{"formula": "CoNiSi4", "sg": "C2/m", "xc": "DFT-r2SCAN", "formation energy [eV per atom]": -0.43}
{"formula": "pyrite-type CuTe2", "case": "neutral Va_Te, cell size N_atoms = 24", "xc": "optB88-vdW", "density of states within about 0.4 eV of the Fermi level [states/eV per atom]": 0.598}
{"formula": "(100) Nb2C surface", "sg": "Pnma", "case": "thickness t = 21.7 Å", "xc": "DFT-r2SCAN", "work function [eV]": 3.24}
{"formula": "TiSnS3Se", "sg": "P3m1", "case": "Bi_Sn, 1 in every 4 substituted", "xc": "PBE+D3(BJ)", "remark": "doubtful", "lattice constant c [Å]": 11.54, "mean distance from the doped site to its 6 nearest neighbours [Å]": 2.724}
{"formula": "(110) PtNiSi2 surface", "sg": "P4mm", "case": "thickness t = 6.9 Å", "xc": "DFT-r2SCAN", "mean distance to the nearest neighbour [Å]": 2.350, "distance between the film's outermost nuclei [Å]": 4.742, "shortest distance between two atoms [Å]": 2.304}
{"formula": "(001) BiAlO3 surface", "sg": "C2/m", "case": "thickness t = 13.5 Å", "xc": "DFT-PBE", "surface energy [J/m²]": 0.39}
{"formula": "FeSi-type RuSi", "sg": "P213", "case": "Ga substituting for Si, 1 in 16", "xc": "MACE-MPA-0 (machine-learned potential)", "substitution energy [eV]": 0.69}
{"formula": "(100) In2GaTe3 surface", "sg": "Immm", "case": "thickness t = 8.7 Å", "xc": "DFT-r2SCAN", "work function [eV]": 4.73}
{"formula": "BaPtP", "sg": "P2_13", "xc": "DFT-r2SCAN", "lattice constant a [Å]": 6.567, "measured": "a = 6.533 Å (cubic LaIrSi-type, 300 K, powder X-ray diffraction)"}
{"formula": "PtNiGeSi", "sg": "Pmn21", "case": "(010) surface, 10.8 Å film", "xc": "DFT-PBE", "remark": "doubtful: it includes the strain energy of another functional's geometry", "surface energy [J/m²]": 1.30}
{"formula": "Pd2InSb", "case": "(100) film, about 8 Å thick (on the ordered crystal's own axes), with Sn for the outermost In", "xc": "DFT-r2SCAN", "work function [eV]": 4.44}
{"formula": "SrCaRu2O6", "sg": "I-42m", "xc": "MACE-MPA-0 (machine-learned potential)", "highest zone-centre vibration of the computed cell [cm⁻¹]": 620.3}
{"formula": "(110) ordered CuHg0.5Zn0.5 surface", "sg": "Pmmm", "case": "thickness t = 6.4 Å", "xc": "DFT-PBE", "work function [eV]": 4.62}
{"formula": "(11-20) CuPt-ordered GaAs0.5Sb0.5 surface", "case": "thickness t = 6.3 Å", "xc": "DFT-PBEsol", "mean distance to the nearest neighbour [Å]": 2.508, "distance between the film's outermost nuclei [Å]": 4.875, "shortest distance between two atoms [Å]": 2.443}
{"formula": "(110) Zr2CN surface", "sg": "P4/mmm", "case": "thickness t = 11.6 Å", "xc": "AM05", "density of states within about 0.2 eV of the Fermi level [states/eV per atom]": 0.240}
{"formula": "(010) HfVSi4 surface", "sg": "Amm2", "case": "thickness t = 7.1 Å", "xc": "DFT-PBE", "density of states within about 0.2 eV of the Fermi level [states/eV per atom]": 0.418}